We ran DFT (PBE) on the (11-20) face of trigonal zinc germanium nitride [No. 156] (6.4 Å film) (remark: doubtful: it includes the strain energy of another functional's geometry) and found that its surface energy is 1.06 J m⁻². We ran DFT (PBE) on orthorhombic Pb$_4$HfNbTi$_2$O$_{12}$ [No. 38] (remark: doubtful: it includes the strain energy of another functional's geometry) and found that its energy of mixing ΔE$_{mix}$ (reference states: Pb$_2$HfTiO$_6$ and Pb$_2$NbTiO$_6$, both in space group Pmm2) is 13.11 meV/atom. We ran PBE+D3(BJ) on a two-dimensional crystal of monoclinic SnPtS$_4$ [No. 10] (2 layers) and found that its computed band gap is 1.24 eV. We ran HSE06@PBE on tetragonal ordered Si$_{0.75}$Sn$_{0.25}$ [No. 115] (under +1.6% of biaxial strain in the (001) plane) and found that its computed largest gap near E$_F$ is 0.890 eV and its computed E$_{gap}$ (HOMO-LUMO) is 0.890 eV. We ran DFT (PBEsol) on the (010) surface of PdSeS [P21/c] (5.8 Å film) and found that its computed direct band gap is 0.754 eV. Experiment gives bulk PdSeS (alloy, Pbca) a band gap of 0.65 eV. We ran r2SCAN meta-GGA on tetragonal RhCoAl$_2$ [No. 123] and found that its E$_{form}$ is -0.87 eV/atom. We ran DFT (PBE) on orthorhombic Mg$_3$Al$_2$S$_6$ [No. 58] and found that its orientationally averaged effective hole mass (harmonic average) is 1.003 mₑ. We ran GFN1-xTB (tight binding) on tetragonal silicon carbide [No. 119] (under +0.5% of biaxial strain in the (001) plane) and found that its computed largest gap near E$_F$ is 1.821 eV and its computed E$_{gap}$ (HOMO-LUMO) is 1.821 eV. When unstrained SiC (phase not stated) is measured, the band gap is 3.26 eV.